DFT results

PBEsol gives Al2PSb (P-4m2) (+2.4% shear strain between [110] and [001]) (remark: without LO-TO splitting) a highest Γ-point phonon frequency of 384 cm-1.
LDA predicts that AgZn intermetallic (P4/mmm) (remark: without LO-TO splitting) has a highest Γ-point phonon frequency of 170 cm-1.
Measurements on InN (F-43m) find a highest zone-centre phonon of 457 cm⁻¹ (film, Raman scattering). PBEsol gives wurtzite InN (P63mc) (-3.6% biaxial strain in the (11-20) plane) (remark: without LO-TO splitting) a highest Γ-point phonon frequency of 577 cm-1.
PET-MAD-S 1.6 (machine-learned potential) predicts that chalcopyrite Sb2SnZn (under uniaxial strain of +1.6% in the [001] direction) (remark: without LO-TO splitting) has a highest Γ-point phonon frequency of 204 cm-1.
In experiments on unstrained TeZn (F-43m), the highest zone-centre phonon is 176.8 cm⁻¹ (inelastic neutron scattering at room temperature). Stillinger-Weber (force field) gives cubic TeZn (ε_biax = +2.4% in the (001) plane, all other strains zero) (remark: without LO-TO splitting) a highest Γ-point phonon frequency of 269 cm-1.
Measurements on BaSnF4 (P4/nmm) find a highest zone-centre phonon of 467 cm⁻¹ (powder, Raman at ambient pressure). PBE+D3(BJ) predicts that BaSnF4 (barium tin fluoride) (P4/nmm) (under uniaxial strain of +1% in the [110] direction) (remark: without LO-TO splitting) has a highest Γ-point phonon frequency of 440 cm-1.
PET-OMat-S+D3(BJ) (machine-learned potential) gives GaGeHSr (P3m1) (ε_biax = +2% in the (10-10) plane, all other strains zero) (remark: without LO-TO splitting) a highest Γ-point phonon frequency of 1127 cm-1.
LDA gives Cr3AlN (chromium aluminum nitride) (Pm-3m) (remark: without LO-TO splitting) a highest Γ-point phonon frequency of 701 cm-1.
As measured, unstrained Sn (beta-Sn, body-centred tetragonal, I41/amd) has a highest zone-centre phonon of 125.1 cm⁻¹ (300 K, Raman scattering). GFN1-xTB (tight binding) gives β-Sn (uniaxial [110] strain of -2.4%, laterally clamped) (remark: without LO-TO splitting) a highest Γ-point phonon frequency of 222 cm-1.
SevenNet-0 (machine-learned potential) predicts that C2CrMoSe2 (P2/m) (remark: without LO-TO splitting) has a highest Γ-point phonon frequency of 716 cm-1.
Stillinger-Weber (force field) gives Cd2S2SeZn (I-4m2) (remark: without LO-TO splitting) a highest Γ-point phonon frequency of 433 cm-1.
Measurements on LiInS2 (Pna21) find a highest zone-centre phonon of 400 cm⁻¹ (at room temperature, by infrared reflectivity, on a single crystal). MACE-MPA-0 (machine-learned potential) gives LiInS2 (lithium indium sulfide) (P3m1) (remark: without LO-TO splitting) a highest Γ-point phonon frequency of 384 cm-1.
GFN1-xTB (tight binding) gives ordered In0.5Ga0.5N (P3m1) (at p = 8 GPa) (remark: without LO-TO splitting) a highest Γ-point phonon frequency of 524 cm-1.
PBE gives Ta2MnFe intermetallic (P4/mmm) (remark: without LO-TO splitting) a highest Γ-point phonon frequency of 265 cm-1.
As measured, Si0.75Ge0.25 (diamond-type random alloy, Fd-3m) has a highest zone-centre phonon of 502 cm⁻¹ (film, 300 K, Raman scattering). PBE gives GeSi3 (P-4m2) (-1% biaxial strain in the (100) plane) (remark: without LO-TO splitting) a highest Γ-point phonon frequency of 490 cm-1.
PBE predicts that a sheet of InGaSe2 (+0.8% uniaxial strain in its plane, at right angles to a shortest lattice vector) (remark: without LO-TO splitting) has a highest Γ-point phonon frequency of 259 cm-1.
PET-MAD-S 1.6+D3(BJ) (machine-learned potential) gives YSc3In2N6 (Pmm2) (remark: without LO-TO splitting) a highest Γ-point phonon frequency of 651 cm-1.
MACE-MPA-0 (machine-learned potential) gives MnBO3 (R-3) (remark: without LO-TO splitting) a highest Γ-point phonon frequency of 1120 cm-1.
PBE gives GeZrO3 (Amm2) (on the lattice of GeSnO3) (remark: without LO-TO splitting) a highest Γ-point phonon frequency of 631 cm-1.
Experiment gives unstrained InP (zinc blende (B3), F-43m) a highest zone-centre phonon of 306.9 cm⁻¹ (confocal micro-Raman). SevenNet-l3i5 (machine-learned potential) predicts that WZ InP (under uniaxial strain of -0.8% in the [1-100] direction) (remark: without LO-TO splitting) has a highest Γ-point phonon frequency of 333 cm-1.
PBEsol predicts that CaCu5-type Ir5Th (remark: without LO-TO splitting) has a highest Γ-point phonon frequency of 218 cm-1.
PBE gives rock-salt LaSe (Fm-3m) (remark: without LO-TO splitting) a highest Γ-point phonon frequency of 176 cm-1.
r²SCAN gives an ultrathin sheet of HfS2 (hafnium sulfide) (remark: without LO-TO splitting) a highest Γ-point phonon frequency of 328 cm-1.
PET-OMat-S (machine-learned potential) gives an ultrathin sheet of Bi2GeTe4 (remark: without LO-TO splitting) a highest Γ-point phonon frequency of 149 cm-1.
vdW-DF-cx predicts that In2AlN3 (indium aluminum nitride) (P-3m1) (remark: without LO-TO splitting) has a highest Γ-point phonon frequency of 604 cm-1.
PET-OMAD-S (machine-learned potential) predicts that Li2PbSnTe4 (I-4) (remark: without LO-TO splitting) has a highest Γ-point phonon frequency of 335 cm-1.
PBEsol predicts that YIn2AlN4 (Pm) (remark: without LO-TO splitting) has a highest Γ-point phonon frequency of 680 cm-1.
PBE predicts that YSc2N3 (P-3m1) (-0.8% biaxial strain in the (0001) plane) (remark: without LO-TO splitting) has a highest Γ-point phonon frequency of 613 cm-1.
Experimentally, unstrained In0.5Ga0.5P (alloy, F-43m) has a highest zone-centre phonon of 372 cm⁻¹ (infrared transmission). PBE predicts that ordered In0.5Ga0.5P (P3m1) ((0001) in-plane biaxial strain of +0.8%) (remark: without LO-TO splitting) has a highest Γ-point phonon frequency of 336 cm-1.
PBE gives AsPSnZn (Pmm2) (under uniaxial strain of -0.5% in the [010] direction) (remark: without LO-TO splitting) a highest Γ-point phonon frequency of 301 cm-1.
As measured, Si0.5Ge0.5 (diamond-type random alloy, Fd-3m) has a highest zone-centre phonon of 490 cm⁻¹ (film, 300 K, Raman scattering). PBE gives ordered Si0.5Ge0.5 (R-3m) (remark: without LO-TO splitting) a highest Γ-point phonon frequency of 467 cm-1.
PBE predicts that an ultrathin sheet of MoSe2 (molybdenum selenide) (remark: without LO-TO splitting) has a highest Γ-point phonon frequency of 343 cm-1.